With GGA-PBE, we obtain for ordered Mg0.5Cd0.5Te (P3m1) a lattice constant a of 4.643 Å, a unit-cell edge length c of 7.577 Å, a volumetric mass density of 4.600 g/cc, an avg. NN distance rNN of 2.833 Å and a min. internuclear distance of 2.823 Å.
Calculations on Sc_Nb in ordered Ta0.5Nb0.5C (R-3m) (1-in-7 replacement) with GGA-PBE yield a lattice constant a of 3.173 Å, a unit-cell edge length c of 15.55 Å, a ⟨d⟩ from the doped site to its 6 NNs of 2.274 Å and a change in average atomic volume of 0.379 %.
With r2SCAN+D3(BJ), we obtain for MoWS2Se2 (P-6m2) a lattice constant a of 3.234 Å and a unit-cell edge length c of 12.68 Å.
Calculations on SnBeAs2 (R3m) with GGA-PBE yield a lattice constant a of 4.006 Å and a unit-cell edge length c of 19.81 Å.
Calculations on a sheet of TaSe2 with GGA-PBE yield a lattice constant a of 3.472 Å and a thickness between the outermost atoms of 3.354 Å.
With GGA-PBEsol, we obtain for O_N in Zr2N (P42/mnm) (1-in-8 replacement) a lattice constant a of 5.368 Å, a unit-cell edge length c of 3.272 Å, a ⟨d⟩ from the doped site to its 6 NNs of 2.266 Å and a change in average atomic volume of -0.169 %.
With PBE+D3(BJ), we obtain for F_O (site 1 of 3) in SeO2 (Pmc21) (1-in-16 replacement) a lattice constant a of 5.284 Å, a cell parameter along the b axis of 4.634 Å, a unit-cell edge length c of 7.347 Å, an average distance from the dopant site to its nearest neighbor of 1.881 Å and a change in average atomic volume of 1.628 %.
With r²SCAN, we obtain for TiVGe4 (F222) a lattice constant a of 4.925 Å, a cell parameter along the b axis of 8.507 Å and a unit-cell edge length c of 8.659 Å.
With GGA-PBEsol, we obtain for α-Bi a lattice constant a of 4.526 Å, a unit-cell edge length c of 11.64 Å, a volumetric mass density of 10.08 g/cc, an avg. NN distance rNN of 3.079 Å and a min. internuclear distance of 3.079 Å. As measured, it has a = 4.53, c = 11.8 Å (rhombohedral) and a density of 9.8 g/cm³ (A7, 293 K).
Calculations on SbPO5 (C2/c) with GGA-PBE yield a lattice constant a of 6.887 Å, a cell parameter along the b axis of 8.207 Å, a unit-cell edge length c of 7.124 Å, a volumetric mass density of 4.276 g/cc, an avg. NN distance rNN of 1.665 Å and a conventional unit-cell parameter β of 116.1 deg. When it is measured, a = 6.791, b = 8.033, c = 7.046 Å (diffraction structure determination, on the paper's own axes).
Calculations on N substituting for O in ilmenite CdTiO3 (R-3) (16.7% N) with GGA-PBEsol yield a lattice constant a of 5.261 Å, a unit-cell edge length c of 14.95 Å, an average distance from the dopant site to its nearest neighbor of 1.980 Å and a change in average atomic volume of 1.609 %.
Calculations on Br_S in Li2S (Immm) (biaxial ε∥ = +3.6% on (110), doping level 1/8) with GGA-PBE yield a lattice constant a of 4.047 Å, a cell parameter along the b axis of 4.177 Å, a unit-cell edge length c of 5.907 Å, a ⟨d⟩ from the doped site to its 8 NNs of 2.753 Å and a change in average atomic volume of 1.269 %.